DFT results

Formula & Symmetry & Method & Remark & Heat of formation [eV/atom] & measured \\
\hline
CaGaBSnO6 & R3 & DFT (PBEsol) & - & -2.17 & - \\
Ni2Cu3Al3 & P-62m & DFT (r2SCAN) & - & -0.36 & - \\
PbSnAgYS4 & P2/m & MACE-MPA-0 (machine-learned potential) & - & -0.86 & - \\
Y2TeSe & P6_3/mmc & optPBE-vdW & doubtful: it includes the strain energy of another functional's geometry & -1.62 & - \\
Co8NiAg & P3m1 & r²SCAN+rVV10 & doubtful: it includes the strain energy of another functional's geometry & 0.11 & - \\
BiMgRb & P4/nmm & DFT (r2SCAN) & - & -0.62 & - \\
TiTa3W2N6 & P3m1 & DFT (r2SCAN) & - & -1.01 & - \\
Ta3NbPt12 & Fmm2 & N12 & doubtful: it includes the strain energy of another functional's geometry & -0.68 & - \\
AlGa2InO6 & C2/c & SevenNet-0 (machine-learned potential) & - & -2.08 & - \\
Au2AsPO8 & C2 & hybrid DFT (HSE06) & - & -1.06 & - \\
CoAsTe & P2_13 & hybrid DFT (HSE06) & - & -0.25 & - \\
InCuLu & P-62m & AM05 & doubtful: it includes the strain energy of another functional's geometry & -0.38 & - \\
TiNb5Mo6 & Immm & vdW-DF3-opt2 & doubtful: it includes the strain energy of another functional's geometry & -0.12 & - \\
SnZrSe4 & Imm2 & vdW-DF-cx & doubtful: it includes the strain energy of another functional's geometry & -0.85 & - \\
Au2Y & I4/mmm & hybrid DFT (HSE06) & doubtful: it includes the strain energy of another functional's geometry & -0.90 & formation enthalpy = -253.8 kJ/mol (high-temperature direct synthesis calorimetry) \\
RhLaAsF & P4/nmm & OFR2 & doubtful: it includes the strain energy of another functional's geometry & -2.10 & - \\